Calculated properties

tetragonal MgHo<sub>2</sub>Si<sub>2</sub> (P4/mbm) by the Hubbard-I limit (on PBEsol, with multiplets scaled to measurement) -> f ion's valence in the Hubbard-I limit 3, energy to bring an electron from the filled bands into the f shell, in the Hubbard-I limit 2.8 eV
cubic EuB<sub>6</sub> (Pm-3m) by the Hubbard-I limit (on PBEsol, with multiplets scaled to measurement) -> f ion's valence in the Hubbard-I limit 2
hexagonal HgAuYb (P-62m) by the Hubbard-I limit (on PBEsol, with multiplets scaled to measurement) -> f ion's valence in the Hubbard-I limit 2
tetragonal NpBa<sub>2</sub>S<sub>6</sub> (I-4m2) by the Hubbard-I limit (on PBEsol, with multiplets scaled as the lanthanides' are) -> f ion's valence in the Hubbard-I limit 4, energy to bring an electron from the filled bands into the f shell, in the Hubbard-I limit 0.3 eV